## Cr2SnO5 in No. 52
r²SCAN+U+rVV10 results
magnetic moment: 0.00 μB per atom

## Zr6MnRu3Al2O2 in Imm2
PBEsol+DMFT at 600 K with a fixed double counting, paramagnetic results
paramagnet's gap by DMFT: 0.0 eV
mass enhancement by DMFT: 1.66
electronic heat capacity coefficient γ by DMFT, per formula unit: 40.8 mJ/(mol K²)
instantaneous local moment by DMFT: 2.72 μB
lasting local moment by DMFT: 1.87 μB

## HgAs2S4 in No. 14
r2SCAN meta-GGA results
magnetic moment: 0.00 μB per atom

## KV4S8 in No. 187
r2SCAN meta-GGA results
shear modulus: 18 GPa
Young's modulus: 46 GPa

## Li2C2O4·8H2O in No. 2
r2SCAN meta-GGA results
shear modulus: 13 GPa
Young's modulus: 32 GPa

## LaScCo2C2 in No. 115, (100) face, no spin
GGA-PBEsol results
work function: 2.24 eV

## Co2AlGe in No. 225
r2SCAN meta-GGA results
formation energy: -0.27 eV per atom

## V2O5 (vanadium pentoxide) in No. 8
r²SCAN+rVV10 results
volume: 12.6 Å³ per atom
experimental value: V2O5 (Pmmn): volume = 12.80 Å³/atom (292 K, diffraction)

## CaMnFeHfO6 in No. 4
r2SCAN meta-GGA results
bulk modulus: 175 GPa

## Cu3In3Ga2P2S6 in No. 121
r²SCAN+rVV10 results
shear modulus: 33 GPa
Young's modulus: 87 GPa

## NbVO4F2 in No. 143
r²SCAN+rVV10 results
magnetic moment: 0.00 μB per atom

## CaAg2VO4 in No. 2
r²SCAN+U results
calculated band gap: 1.06 eV